ZrCuAl4 (space group Cmme) by PET-MAD-S 1.6 (machine-learned potential) → B_0 90 GPa
orthorhombic TlGaAlSb3 (space group No. 44) by SevenNet-0 (machine-learned potential) → B_0 43 GPa
orthorhombic TiWCN (space group No. 25) by PET-MAD-S 1.6 (machine-learned potential) → B_0 281 GPa
TaNbP2 (space group Imm2) by PET-OMat-S (machine-learned potential) → B_0 197 GPa
trigonal MgCdCo4O6 (space group No. 156) by CHGNet 0.3.0 (machine-learned potential) → B_0 96 GPa
cubic tellurium (space group No. 221) by r2SCAN → B_0 55 GPa [experimental value: Te (P3121): bulk modulus 23 GPa (measurement temperature between 1 and 300 K)]
orthorhombic HfNbSi2 (space group No. 26) by PET-OMAD-S (machine-learned potential) → B_0 157 GPa
α-tin by LDA → B_0 45 GPa [experimental value: bulk modulus 42.5 GPa (semiconducting form)]
WMoTe4 (space group P-6m2) by rev-vdW-DF2 → B_0 39 GPa
L12 MnNi3 by PET-OMat-S (machine-learned potential) → B_0 178 GPa
cubic NaMoC3 (space group No. 221), with the lattice vectors of NaMoO3 by PET-MAD-S 1.6 (machine-learned potential) → B_0 248 GPa
monoclinic FeOsBi2I2 (space group No. 10) by SevenNet-0 (machine-learned potential) → B_0 40 GPa
monoclinic SrEuMg4Sb4 (space group No. 10) by PBEsol → B_0 42 GPa
tetragonal NiAgCo2 (space group No. 99) by SevenNet-0 (machine-learned potential) → B_0 131 GPa
hexagonal SrIn2 (space group No. 191) by r2SCAN → B_0 27 GPa
orthorhombic KScZr2O6 (space group No. 38) by MACE-MPA-0+D3(BJ) (machine-learned potential) → B_0 129 GPa
orthorhombic SnGeO4 (space group No. 65) by PBEsol → B_0 210 GPa
HfZr2CN2 (space group P3m1) by PET-OMAD-S (machine-learned potential) → B_0 234 GPa
InAlO3 (space group R3c) by MACE-MPA-0 (machine-learned potential) → B_0 167 GPa
Mg3HgS2Se2 (space group Cm) by PET-OMat-S (machine-learned potential) → B_0 48 GPa
monoclinic Y3Sc2InN6 (space group No. 10) by PBEsol → B_0 182 GPa
wurtzite mercury selenide by LDA → B_0 57 GPa [experimental value: HgSe (zinc blende, F-43m): bulk modulus 51.6 GPa (high-pressure elastic constant measurement)]
rock-salt zirconium nitride (space group No. 225) by PBEsol → B_0 270 GPa [experimental value: bulk modulus 248 GPa]
alpha-manganese sulfide by r2SCAN (remark: not the ground state) → B_0 78 GPa [experimental value: bulk modulus 72 GPa]